Q: What does rSCAN give for Ni₂La₃B₂N₃ (I4/mmm, tetragonal) (-1.2% (001) biaxial strain)?
A: The density of states N(E) averaged over approximately EF ± 0.2 eV is 0.387 states/eV per atom.

Task: estimate the PBEsol result for In2NSb (P3m1) (remark: doubtful).
Answer: density of states N(E) averaged over approximately EF ± 0.2 eV 0.280 states/eV per atom and average electron speed at the Fermi level 7.710 10⁵ m/s

Task: estimate the PBE result for Ni₅Lu (P6/mmm, hexagonal) (+2% [11̄00] uniaxial strain).
Answer: density of states N(E) averaged over approximately EF ± 0.2 eV 1.037 states/eV per atom, spin polarization near the Fermi level -33.39 %, largest single-site spin moment (m_max) 0.374 μB, E_strain 3.059 meV per atom and uniaxial tensile stress (negative in compression) 3.582 GPa

Q: What does WC give for NiCoFe₂B₂ (Fmm2, orthorhombic)?
A: The density of states N(E) averaged over approximately EF ± 0.2 eV is 1.047 states/eV per atom, the spin polarization near the Fermi level is -26.25 % and the largest single-site spin moment (m_max) is 1.436 μB.

Q: What does PBEsol give for ScSb (P6₃/mmc, hexagonal) (remark: doubtful)?
A: The density of states N(E) averaged over approximately EF ± 0.2 eV is 0.112 states/eV per atom.

Task: estimate the r²SCAN result for CoFeSi₄ (R3̄m, rhombohedral).
Answer: density of states N(E) averaged over approximately EF ± 0.2 eV 0.552 states/eV per atom

Q: What does PBE give for Mo₂W₂TaC₅ (P3m1, trigonal) (+3% shear deformation between [11̄00] and [0001])?
A: The density of states N(E) averaged over approximately EF ± 0.2 eV is 0.288 states/eV per atom, the E_strain is 7.032 meV per atom and the shear component of the stress tensor is 6.965 GPa.

Q: What does r²SCAN give for HgTi₂C₂ (P4mm, tetragonal) (+1.5% [110] uniaxial strain)?
A: The density of states N(E) averaged over approximately EF ± 0.2 eV is 0.282 states/eV per atom.

Task: estimate the RPBE result for antiperovskite La3InN (Pm-3m).
Answer: density of states N(E) averaged over approximately EF ± 0.2 eV 0.462 states/eV per atom

Task: estimate the r²SCAN result for Al3GaP4 (I422) (at 3 GPa).
Answer: density of states N(E) averaged over approximately EF ± 0.2 eV 0.314 states/eV per atom

Q: What does PBEsol give for CdRe₆GeC₂ (P4/mmm, tetragonal)?
A: The density of states N(E) averaged over approximately EF ± 0.2 eV is 0.925 states/eV per atom.

Q: What does r²SCAN give for Al₄Cu₂NiIr (Pmmm, orthorhombic)?
A: The density of states N(E) averaged over approximately EF ± 0.2 eV is 0.323 states/eV per atom.

Q: What does rev-vdW-DF2 give for PbGe2SnTe5 (P3m1) (+2% biaxial strain in the (0001) plane) (remark: doubtful)?
A: The density of states N(E) averaged over approximately EF ± 0.2 eV is 0.494 states/eV per atom.

Task: estimate the r²SCAN result for fcc Al.
Answer: density of states N(E) averaged over approximately EF ± 0.2 eV 0.348 states/eV per atom, average electron speed at the Fermi level 15.40 10⁵ m/s and melting temperature 1087 K
When it is measured, the melting point is 660 °C (cubic).

Q: What does LDA give for MnSrSi (P4/nmm, tetragonal)?
A: The density of states N(E) averaged over approximately EF ± 0.2 eV is 0.788 states/eV per atom, the spin polarization near the Fermi level is -11.19 % and the largest single-site spin moment (m_max) is 1.867 μB.

Q: What does PBE give for RuSi₂ (Fm3̄m, cubic)?
A: The density of states N(E) averaged over approximately EF ± 0.2 eV is 0.726 states/eV per atom and the average electron speed at the Fermi level is 5.708 10⁵ m/s.

Task: estimate the PBE result for Zr₂CN (R3̄m, rhombohedral) (ε_biax = +1.5% in the (0001) plane, all other strains zero).
Answer: density of states N(E) averaged over approximately EF ± 0.2 eV 0.263 states/eV per atom, average electron speed at the Fermi level 7.885 10⁵ m/s, E_strain 9.721 meV per atom and mean in-plane normal stress in the tension-positive convention 8.133 GPa

Task: estimate the WC result for Ga2AlSbN2As2 (P3m1).
Answer: density of states N(E) averaged over approximately EF ± 0.2 eV 0.197 states/eV per atom

Task: estimate the PBEsol result for Fe2CoNi (P4/mmm) (+1% biaxial strain in the (100) plane, other dimensions held).
Answer: density of states N(E) averaged over approximately EF ± 0.2 eV 1.201 states/eV per atom, average electron speed at the Fermi level 2.310 10⁵ m/s, spin polarization near the Fermi level -75.82 %, largest single-site spin moment (m_max) 2.692 μB, E_strain 2.628 meV per atom and mean in-plane normal stress in the tension-positive convention 3.948 GPa

Task: estimate the LDA result for face-centered cubic Ni.
Answer: density of states N(E) averaged over approximately EF ± 0.2 eV 1.715 states/eV per atom, average electron speed at the Fermi level 2.786 10⁵ m/s, spin polarization near the Fermi level -78.07 %, largest single-site spin moment (m_max) 0.597 μB, GH 118.8 GPa and modulus of elasticity (Hill average) 310.1 GPa
As measured, it has an ordered moment of 0.62 μB (for Ni, neutron scattering), a shear modulus of 80 GPa and a Young's modulus of 207 GPa.

Task: estimate the WC result for a nanosheet of MoTe₂ (biaxially strained in plane by -0.8%).
Answer: density of states N(E) averaged over approximately EF ± 0.2 eV 0.223 states/eV per atom, E_strain 1.837 meV per atom and mean in-plane 2D stress (positive = tensile) -1.013 N/m

Q: What does BLYP give for Al₂Cu₅Pt (R3̄m, rhombohedral) (at a pressure of 4 GPa)?
A: The density of states N(E) averaged over approximately EF ± 0.2 eV is 0.253 states/eV per atom.

Task: estimate the revPBE result for PtPd (Pm-3m) (on the lattice of CoPd).
Answer: density of states N(E) averaged over approximately EF ± 0.2 eV 0.999 states/eV per atom and average electron speed at the Fermi level 5.660 10⁵ m/s

Task: estimate the r²SCAN result for SnNbSr₂O₆ (P4/mmm, tetragonal).
Answer: density of states N(E) averaged over approximately EF ± 0.2 eV 0.333 states/eV per atom